compound	space group	case	observed	theory	remark	result
europium orthovanadate (EuVO4)	I41/amd	-	-	DFT-r2SCAN	-	volume 13.9 Å³ per atom
indium arsenide (InAs)	-	-	shear modulus 29.5 GPa (isotropic average of measured elastic constants), Young's modulus 76 GPa (polycrystal), Poisson's ratio 0.3, C11 83.29 GPa (zinc blende, 300 K), C12 45.26 GPa (zinc blende, 300 K)	revPBE+D3	-	isotropic shear modulus 25.2 GPa; isotropic Young's modulus 65.6 GPa; isotropic Poisson's ratio 0.302; elastic constant C11 76.2 GPa; elastic constant C12 44.7 GPa; elastic constant C13 44.7 GPa
wurtzite cadmium selenide	P63mc	-	shear modulus 15.3 GPa, Young's modulus 42 GPa, Poisson's ratio 0.37, C11 70.46 GPa (hexagonal, single crystal, 298 K), C12 46.09 GPa (wurtzite, single crystal, 298 K, adiabatic), C13 39.26 GPa (single crystal, 300 K)	revPBE+D3	-	isotropic shear modulus 11.7 GPa; isotropic Young's modulus 32.5 GPa; isotropic Poisson's ratio 0.393; elastic constant C11 66.2 GPa; elastic constant C12 45.3 GPa; elastic constant C13 38.2 GPa
lithium gallium selenide (LiGaSe2)	Pna21	-	a = 6.832, b = 8.237, c = 6.535 Å (diffraction, on the paper's own axes)	r2SCAN+D4	-	lattice constant a 6.846 Å; lattice constant b 8.227 Å; lattice constant c 6.557 Å
L10 titanium aluminide	-	-	TiAl (γ, P4/mmm): bulk modulus 111 GPa	revPBE	-	bulk modulus 110 GPa
CdSb-type zinc monoarsenide	-	-	-	HSEsol	-	calculated least direct gap 1.34 eV
CaTaO2N	Pmc21	-	CaTaO2N (perovskite, Pnma): band gap 2.4 eV	r2SCAN0	-	calculated least direct gap 3.78 eV
ScCu2	I4/mmm	-	-	HSE06+D3	-	formation energy -0.26 eV per atom
dicalcium nitride (Ca2N)	R-3m	-	volume 24.02 Å³/atom (298 K, diffraction)	PBE0	-	volume 24.1 Å³ per atom
alpha-NbO2	I41/a	-	volume 11.59 Å³/atom (diffraction)	rev-vdW-DF2	-	volume 11.8 Å³ per atom
Cd12Ge17B8O58	P-4	-	-	r2SCAN0	-	calculated least direct gap 5.32 eV
rock-salt calcium selenide	-	cell and ions relaxed in r2SCAN+rVV10	cohesive energy 185 kcal/mol	RPA	-	cohesive energy 4.26 eV per atom
AlNdGe	I41md	-	a = 4.236, c = 14.657 Å (LaPtSi-type tetragonal, 300 K, powder XRD)	r2SCAN0	-	lattice constant a 4.255 Å; lattice constant c 14.597 Å
rock-salt sodium hydride	-	-	formation enthalpy -56.3 kJ/mol (rock-salt, 298 K)	HSE06+D3	-	formation energy -0.31 eV per atom
barium magnesium fluoride (BaMgF4)	Cmc21	-	shear modulus 33.18 GPa (orthorhombic, 293 K, Hill average of measured single-crystal constants, ultrasonic pulse), Poisson's ratio 0.269 (orthorhombic, 293 K, Hill average of single-crystal constants, ultrasonic pulse)	DFT-PBE	-	isotropic shear modulus 28.3 GPa; isotropic Young's modulus 72.8 GPa; isotropic Poisson's ratio 0.287; elastic constant C11 125 GPa; elastic constant C12 33.6 GPa; elastic constant C13 61.5 GPa
CaGeO3 perovskite	Pnma	-	CaGeO3 (triclinic, P-1): formation enthalpy -1285.3 kJ/mol, or -2.6642 eV/atom (298 K)	PBE+D3	-	formation energy -2.34 eV per atom
AuHf	P4/nmm	-	-	PET-OMATPES (a learned potential that was trained on r2SCAN), at its own relaxed structure and not DFT's	-	formation energy -0.60 eV per atom
Ru3Ba4O10	Cmce	-	-	optB88-vdW	-	isotropic shear modulus 45.6 GPa; isotropic Young's modulus 120 GPa; isotropic Poisson's ratio 0.314; elastic constant C11 177 GPa; elastic constant C12 75.2 GPa; elastic constant C13 69.5 GPa
RbPSe6	Pca21	-	a = 11.776, b = 6.858, c = 11.46 Å (293 K, diffraction, on the paper's own axes)	DFT-PBE	-	lattice constant a 12.437 Å; lattice constant b 7.069 Å
AlB2-type niobium diboride	-	using the r²SCAN-relaxed structure	cohesive energy 480.3 kcal/mol, or 6.943 eV per atom (derived from the formation enthalpy)	RPA	-	cohesive energy 6.79 eV per atom
half-Heusler SnIrMn	-	-	a = 6.182 Å (diffraction)	DFT (LDA)	-	lattice constant a 5.993 Å
Au2Nb	P6/mmm	-	a = 4.61, c = 2.72 Å (diffraction)	DFT-HSE06	-	lattice constant a 4.648 Å; lattice constant c 2.744 Å
tetragonal BiOBr	P4/nmm	-	-	r2SCANh	-	highest phonon at Γ with LO-TO splitting 536 cm⁻¹
rock-salt CsF	Fm-3m	-	formation enthalpy -553.4 kJ/mol (298.15 K, evaluated thermochemical data)	MS2	-	formation energy -2.63 eV per atom
rock-salt strontium sulfide	-	cell and ions relaxed in r2SCAN+rVV10	band gap 4.1 eV	PBEsol with ACBN0's U's	-	calculated band gap 4.03 eV
CeNiC2	Amm2	-	ordered moment 0.25 μB (orthorhombic CeNiC2 type, for Ce, neutron diffraction)	r2SCAN+D4	-	spin moment of Ce 0.74 μB
hcp technetium	-	-	-	vdW-DF2	-	elastic constant C33 456 GPa; elastic constant C44 102 GPa; elastic constant C66 114 GPa
Sb5O7I	P21/c	-	-	SCAN	-	lattice constant a 6.844 Å; lattice constant b 12.834 Å; lattice constant c 13.596 Å; cell angle β 121.02 degrees
α-lithium zinc phosphate	-	-	-	PBE+D3	-	lattice constant a 17.312 Å; lattice constant b 9.749 Å; lattice constant c 17.077 Å; cell angle β 111.25 degrees
arsenic triiodide (AsI3)	R-3	-	a = 7.18 Å (hR8)	vdW-DF3-opt2	it relaxed far from the starting structure	lattice constant a 7.101 Å; lattice constant c 19.993 Å
cotunnite-type lead bromide	Pnma	-	band gap 4.1 eV (8 K, two-photon excitation spectroscopy)	r2SCANh	-	calculated band gap 4.12 eV
sillenite-type Bi12GeO20	-	-	C44 25.5 GPa (single crystal, constant electric field)	LAK	-	elastic constant C33 118 GPa; elastic constant C44 24.0 GPa; elastic constant C66 24.0 GPa